Calculated properties

With r2SCAN with independent particles and HSE06's gap, we obtain for ThTiO4 (space group #88) (gap: HSE06, wavelength: 589, thickness: 500) a variation of the optical absorption onset with polarisation of 0.06 eV, an abs. coeff. (589 nm) of 0.00 per μm, a photovoltaic efficiency limit for an absorber thickness of 500 nm of 0.0 %, a high-frequency dielectric constant ε∞ in the independent-particle approximation of 4.41 and a constringence of 35.2. With r2SCAN, we obtain for the (112) surface of LaCuSb2 (space group I4/mmm) (remark: perhaps lowered by a distortion) a surface energy σ of 0.8 J m-2. Calculations on HoS (holmium monosulfide) (space group #225) with HSE06 (remark: 4f moments left out) yield a net magnetic moment μ of 0.0 μB/atom. In experiments on K2SiF6 (Fm-3m), the optical gap is 9.6 eV (powder, 7.3 K, exciton peak in synchrotron VUV luminescence excitation spectrum). Calculations on cubic K2SiF6 (space group Fm-3m) with HSE06 yield a theoretical Eg of 9.9 eV.